When trigonal C2SiTi (No. 156) (+1.6% biaxial strain parallel to (0001), zero out-of-plane strain) is calculated with PBEsol (remark: doubtful), the strain energy per atom is 7.765 meV/atom.

When BaB2ZrO6 (R-3) (-2% biaxial strain in the (0001) plane) is calculated with optB88-vdW (remark: doubtful), the directional harmonic mean hole mass ⟨1/mh*⟩⁻¹ is 7.569 m₀.

When trigonal CaN2Zn2 (No. 164) is calculated with PBE, the lowest Γ-point phonon frequency excluding acoustic modes (imaginary reported as negative) is 145.7 cm-1.

We ran SevenNet-l3i5 (machine-learned potential) on LaNiAl2 (Cmmm) (+1.5% biaxial strain in the (001) plane, other dimensions held) and found that its strain energy per atom is 5.112 meV/atom and its direction-averaged in-plane stress σip (positive for tension) is 2.611 GPa.

We ran Stillinger-Weber (force field) on monoclinic Cd4HgS2Te3 (No. 8) (+2% biaxial strain parallel to (100), zero out-of-plane strain) and found that its strain energy per atom is 8.441 meV/atom and its direction-averaged in-plane stress σip (positive for tension) is 2.171 GPa.

We ran WC on In3GaTe2Se2 (F222) (at 4.5 GPa) and found that its cell volume per atom is 24 Å^3/atom.

When trigonal ordered Mg0.5Zn0.5O (No. 156) (biaxial ε∥ = +1.5%, (0001) plane) is calculated with LDA, the strain component in the direction normal to (0001) is -2.042 %.

When antifluorite magnesium stannide is calculated with HSE06, the calculated Eg (direct) is 2.052 eV. When Mg2Sn (Fm-3m) is measured, the smallest direct gap is 1.2 eV.

We ran r2SCAN on hexagonal PbSb (No. 191) and found that its density is 8.955 g/cc, its mean NN distance is 3.207 Å, its unit-cell parameter a is 3.314 Å, its unit-cell edge length c is 6.413 Å and its ⟨dNN⟩ (Pb site, 8-fold coordination) is 3.287 Å.

When orthorhombic MoSe4Te4W3 (No. 25) (under uniaxial strain of +2% in the [001] direction, other dimensions fixed) is calculated with PBEsol (remark: doubtful), the electron effective mass m* is 0.47 m₀.

When orthorhombic HfNbO8Zr2 (No. 25) (uniaxially strained by -1.5% along [100]) is calculated with PBEsol, the calculated band gap is 0.0 eV.

We ran PBEsol on double perovskite cesium silver indium bromide (No. 225) and found that its density is 4.943 g/cc, its mean NN distance is 2.935 Å, its unit-cell parameter a is 10.92 Å and its ⟨dNN⟩ (Br site, 2-fold coordination) is 2.729 Å. Experiment gives Cs2AgInBr6 (Fm-3m) a = 11 Å (cubic double perovskite, powder, XRD).

When hexagonal ordered Rb0.5K1.5Se (No. 191) is calculated with PBEsol, the density is 2.520 g/cc, the mean NN distance is 3.418 Å, the unit-cell parameter a is 7.669 Å, the unit-cell edge length c is 4.666 Å and the ⟨dNN⟩ (K site, 2-fold coordination) is 3.216 Å.

When Ba2CuO5Tl (Tl-1201) is calculated with PBE, the unit-cell parameter a is 3.845 Å, the unit-cell edge length c is 9.730 Å, the density is 7.188 g/cc and the mean NN distance is 2.239 Å. Measurements on it find a = 3.86, c = 9.5 Å (tetragonal).

When tetragonal SrCrO4 (strontium chromate) (No. 141) is calculated with RPBE (remark: doubtful), the directional harmonic mean hole mass ⟨1/mh*⟩⁻¹ is 5.958 m₀.

When tetragonal Ba2O6TiZr (No. 123) is calculated with PBEsol+U, the compression modulus is 168 GPa.

When tetragonal CSi14Sn (No. 111) is calculated with PET-OMat-S (machine-learned potential), the lowest Γ-point phonon frequency excluding acoustic modes (imaginary reported as negative) is 84.75 cm-1.

When rhombohedral HgSTeZn (No. 160) is calculated with MACE-MPA-0 (machine-learned potential), the cell volume per atom is 28 Å^3/atom.

When SrTaTe3 (P63/mmc) is calculated with PBEsol, the cell volume per atom is 30 Å^3/atom.

We ran PET-OMAD-S (machine-learned potential) on YNbO4 (P21/c) (-1.5% biaxial strain in the (100) plane) and found that its cell volume per atom is 13 Å^3/atom. In the lab, unstrained YNbO4 (C2/c) shows a volume of 12.36 Å³/atom (diffraction).

We ran PET-OMat-S+D3(BJ) (machine-learned potential) on rhombohedral BiSbSeTe2 (No. 160) (biaxial ε∥ = +3.6%, (0001) plane) and found that its strain energy per atom is 16.56 meV/atom and its direction-averaged in-plane stress σip (positive for tension) is 2.149 GPa.

When rock-salt PbSe (Fm-3m) (+2% uniaxial strain along [110]) is calculated with rev-vdW-DF2, the strain energy per atom is 1.909 meV/atom and the axial stress under uniaxial loading (tensile positive) is 1.064 GPa.

We ran GW (G₀W₀@PBE) on orthorhombic ordered AlSe0.5S0.5 (No. 31) and found that its calculated Eg (direct) is 2.807 eV.

When trigonal CGe2SnTa2 (No. 156) is calculated with r2SCAN+rVV10, the N(E) within ~0.2 eV of EF is 0.508 states/eV per atom.